DFT results

| Crystal | Space group | System | experiment | Method | Remark | Result |
|---|---|---|---|---|---|---|
| KGaSe2 | I-42d | ε_biax = +1.6% in the (001) plane | - | PET-MAD-S 1.6 (machine-learned potential) | - | mean atomic volume 29.2 Å³/atom |
| In2AsSb | P4mm | started as Pmm2 | - | TPSS | doubtful: it includes the strain energy of another functional's geometry | E_form 0.01 eV per atom |
| Hf2P | P-62m | ε_biax = +1.5% in the (0001) plane | - | LDA | - | mean density of states in a window of roughly ±0.2 eV centred on E_F 0.825 states/eV per atom |
| YLuO3 | R3c | uniaxial strain ∥ [11-20]: -1.5% | - | PBE0 | doubtful: it includes the strain energy of another functional's geometry | strain energy per atom 3.084 meV per atom |
| trigonal tellurium | P3221 | - | volume 33.94 Å³/atom (diffraction) | r2SCAN+rVV10 | - | mean atomic volume 34.3 Å³/atom |
| RuCoPd2Si8 | P2/m | - | - | r²SCAN | - | mean density of states in a window of roughly ±0.4 eV centred on E_F 0.248 states/eV per atom |
| YLaSiGeO7 | P1 | ε_biax = +2.4% in the (010) plane | - | PBEsol | - | mean atomic volume 14.5 Å³/atom |
| Hf3GeO8 | Amm2 | - | - | PBEsol | - | mean atomic volume 10.7 Å³/atom |
| ordered W0.5Mo0.5S2 | - | 2D sheet, biaxial in-plane strain ε = +1.5% | - | LDA | without LO-TO splitting | maximum zone-center phonon frequency (no LO-TO splitting) 458 cm-1 |
| Re2O4Cl5 | P1 | ε_biax = +1.5% in the (001) plane | - | r2SCAN+rVV10 | doubtful | hole effective mass m_h* harmonically averaged over directions 5.365 m_e |
| MgScSe2I | I-4m2 | at 6 GPa | - | optB86b-vdW | without LO-TO splitting | maximum zone-center phonon frequency (no LO-TO splitting) 342 cm-1 |
| SrGa2 | P6/mmm | - | - | PBE | - | mean atomic volume 26.5 Å³/atom |
| ZrGeSi2O8 | P3m1 | - | - | PBE | - | effective mass of electrons 0.72 m_e |
| tantalum mononitride | P63/mmc | - | - | PBE+rVV10L | doubtful | average Fermi velocity 4.816 10⁵ m/s |
| TaSbO5 | I4mm | at 20 GPa | - | optB86b-vdW | - | theoretical E_g (direct) 1.325 eV |
| Li6Cl5I | Cmmm | - | - | PET-OMat-S (machine-learned potential) | - | mean atomic volume 19.0 Å³/atom |
| W2PtS4Se2 | Cm | - | - | PET-OMat-S (machine-learned potential) | doubtful: it includes the strain energy of another functional's geometry | E_form -0.43 eV per atom |
| gray As | R-3m | - | density 5.73 g/cm³ (gray arsenic (α)), a = 3.76, c = 10.548 Å (α (metallic, rhombohedral), 299 K) | r2SCAN+D3(BJ) | - | theoretical density 5.763 g/cc; average nearest-neighbor distance ⟨d_NN⟩ 2.515 Å; a 3.758 Å; length of lattice vector c 10.59 Å; shortest As nearest-neighbor distance 2.515 Å |
| Al3P2As | P3m1 | - | - | GW (G0W0 from LDA) | - | theoretical bandgap 1.85 eV |
| TaWTe4 | P-6m2 | [1-100]–[0001] shear strain: +2.25% | - | rev-vdW-DF2 | - | mean density of states in a window of roughly ±0.2 eV centred on E_F 0.545 states/eV per atom; strain energy per atom 0.762 meV per atom; shear stress τ 0.402 GPa |
| NiIBr | - | 2D sheet, biaxial in-plane strain ε = +2% | - | r²SCAN | doubtful | IP 5.69 eV |
| Sr3AsCl3 | Pm-3m | - | - | HSE03 | - | theoretical E_g (direct) 2.130 eV |
| SnSiS2Se2 | - | 2D sheet | - | PBEsol | doubtful | E_vac − E_CBM 5.98 eV |
| HfSiC2 | P63mc | - | - | PET-OMAD-S (machine-learned potential) | - | E_form -0.01 eV per atom |